Calculated properties

r²SCAN predicts that a (101)-oriented slab of BaCaAsF (ca. 8 Å thick, in the ordered crystal's own setting, outermost Ca sites occupied by Zn) has a calculated minimum direct band gap of 1.480 eV.
MN15-L predicts that Fr<sub>2</sub>WOCl<sub>5</sub> (I4mm, no. 107) has a DOS near E<sub>F</sub> (about ±0.4 eV) of 0.296 states/eV per atom.
r²SCAN predicts that Hf on the Ta site in wolframite-type scandium orthotantalate (P2/c, no. 13) (Hf doping level: 12.5%) has a total magnetic moment per cell of 1 Bohr magnetons and a maximum spin magnetic moment on a single atom of 0.157 Bohr magnetons.
PBEsol predicts that the (010) surface plane of TiGeN<sub>2</sub>O (Cc, no. 9) (film thickness 9.0 Å) has a calculated band gap of 1.90 eV.
HSE06 predicts that W on the Ta site in TiTa<sub>2</sub>Mo (Immm, no. 71) (1 of 18 replaced) has a DOS near E<sub>F</sub> (about ±0.4 eV) of 0.869 states/eV per atom.
BEEF-vdW gives CoCu2Al (C2/m) a net magnetization of 0.16 μB/atom.
r²SCAN+SOC predicts that the (100) surface plane of YZrGe (I4/mmm, no. 139) (film thickness 8.2 Å) has a DOS near E<sub>F</sub> (about ±0.2 eV) of 1.176 states/eV per atom.
r²SCAN+SOC gives Nb2Se (C2/m) a calculated band gap of 0.00 eV.
PET-OMat-S (machine-learned potential) predicts that the (001) surface plane of RuAsSe (P2<sub>1</sub>/c, no. 14) (film thickness 14.1 Å) has a specific surface energy of 0.87 J m-2.
HSEsol predicts that a 2D slab of PdZrWSe<sub>6</sub> (Cm, no. 8) (2-layer stack) (remark: doubtful) has an E<sub>vac</sub> − E<sub>F</sub> of 5.78 eV.
r²SCAN gives the (0001) surface plane of CoPd (R-3m, no. 166) (film thickness 8.4 Å) a net magnetization of 1.10 μB/atom.
HSE06 predicts that the (010) surface plane of Sc<sub>2</sub>FeC<sub>2</sub> (C2/m, no. 12) (film thickness 9.2 Å) has a calculated band gap of 0.00 eV.
LDA predicts that the (001) surface plane of AuCu<sub>3</sub>In (Imma, no. 74) (film thickness 19.1 Å) (remark: doubtful: it includes the strain energy of another functional's geometry) has a specific surface energy of 1.74 J m-2.
BLYP predicts that the (100) surface plane of LaCuCoP<sub>2</sub> (I-4m2, no. 119) (film thickness 3.9 Å) has a DOS near E<sub>F</sub> (about ±0.2 eV) of 0.487 states/eV per atom.
SCAN predicts that ordered Al<sub>0.5</sub>Ga<sub>0.5</sub>SbO<sub>4</sub> (Cm, no. 8) (remark: doubtful: it includes the strain energy of another functional's geometry) has an E<sub>mix</sub> (ref. GaSbO<sub>4</sub> and AlSbO<sub>4</sub>, both C2/m) of 3.690 meV/atom.
LDA gives a neutral Rh vacancy in V<sub>6</sub>RhPd (Pm-3, no. 200) (relative to the pure elements, supercell of 32 atoms) (remark: doubtful: it includes the strain energy of another functional's geometry) a formation energy of 4.99 eV.
LDA predicts that a neutral Ga antisite on the Sb site (next to 4 In) in ordered In<sub>0.75</sub>Ga<sub>0.25</sub>P<sub>0.25</sub>Sb<sub>0.75</sub> (P1, no. 1) (relative to the pure elements, supercell of 32 atoms) (remark: doubtful: it includes the strain energy of another functional's geometry) has a formation energy of 1.43 eV.
vdW-DF2 predicts that W<sub>3</sub>GeSi<sub>5</sub> (Fmm2, no. 42) has a DOS near E<sub>F</sub> (about ±0.4 eV) of 0.157 states/eV per atom.
PET-MAD-S 1.6 (machine-learned potential) gives a neutral Sc vacancy in ScPt<sub>2</sub>Ag (I4/mmm, no. 139) (relative to the pure elements, supercell of 32 atoms) a formation energy of 4.59 eV.
MS-PBEl gives neutral interstitial Se in Pb<sub>3</sub>SnSSe<sub>3</sub> (Amm2, no. 38) (relative to the pure elements, supercell of 32 atoms) (remark: doubtful: it includes the strain energy of another functional's geometry) a formation energy of 1.45 eV.
HISS+SOC gives MgScCu<sub>2</sub>Ga<sub>2</sub> (P-3m1, no. 164) a calculated band gap of 0.00 eV.
r²SCAN gives the (10-11) surface plane of Ba<sub>2</sub>Ag<sub>6</sub>In (P-3m1, no. 164) (film thickness 8.2 Å) a DOS near E<sub>F</sub> (about ±0.2 eV) of 0.535 states/eV per atom.
LDA gives Co on the Ru site in RuIr<sub>2</sub>Cu<sub>2</sub>Al<sub>4</sub> (C2, no. 5) (1 of 4 replaced) (remark: doubtful: it includes the strain energy of another functional's geometry) a substitution energy E<sub>sub</sub> of -0.63 eV.
r²SCAN gives a neutral O interstitial in Cd6ZnTe7 (R3m) (42-atom cell, from the pure elements) a formation energy of -0.73 eV.
r²SCAN predicts that neutral interstitial Pt in Y<sub>2</sub>Pt<sub>6</sub>P (C2/m, no. 12) (relative to the pure elements, supercell of 36 atoms) has a formation energy of 2.46 eV.
r²SCAN predicts that neutral interstitial Pt in La<sub>3</sub>PtSi<sub>3</sub> (P-1, no. 2) (calculated in a cell of 28 atoms) has a DOS near E<sub>F</sub> (about ±0.4 eV) of 0.608 states/eV per atom.
HSE06 gives the (100) surface plane of ordered Cd<sub>0.2</sub>Hg<sub>0.6</sub>Zn<sub>0.2</sub>Te (Imm2, no. 44) (film thickness 4.5 Å) a calculated minimum direct band gap of 2.110 eV.
r²SCAN gives the (100) surface plane of BaPd<sub>2</sub>Al<sub>5</sub> (Immm, no. 71) (film thickness 10.4 Å) a DOS near E<sub>F</sub> (about ±0.2 eV) of 0.540 states/eV per atom.
r²SCAN+D3(BJ) predicts that In6TeSeF14 (Cm) (remark: doubtful: it includes the strain energy of another functional's geometry) has an E<sub>mix</sub> (ref. In<sub>3</sub>SeF<sub>7</sub> and In<sub>3</sub>TeF<sub>7</sub>, both P3m1) of 0.744 meV/atom.
r²SCAN predicts that the (11-20) surface of LaAuZnAs2 (P3m1) (4.3 Å film) has a CBM depth below vacuum of 2.85 eV.
r²SCAN predicts that a neutral S vacancy (site 2 of 3) in La<sub>3</sub>CdAlS<sub>7</sub> (P6<sub>3</sub>, no. 173) (calculated in a cell of 24 atoms) has a mean outward displacement of first-shell atoms from the defect site of -0.094 Å and a max. displacement of host atoms of 0.916 Å.
HSE06 predicts that L12-ordered CrPt<sub>3</sub> has a net magnetization of 0.66 μB/atom. Experiment gives it a saturation moment per atom of 0.63 μB (spontaneous magnetization).